DFT results

cubic MgSr (Pm3̄m) was studied in DFT (LDA), where its volume per atom equals 34 A^3/atom.
C15 TaV2 (Fd-3m) (at 6 GPa) was studied in DFT-PBEsol, where its volume per atom equals 14 A^3/atom. Experiment gives TaV2 (Fd-3m) at ambient pressure a volume of 15.29 Å³/atom (diffraction).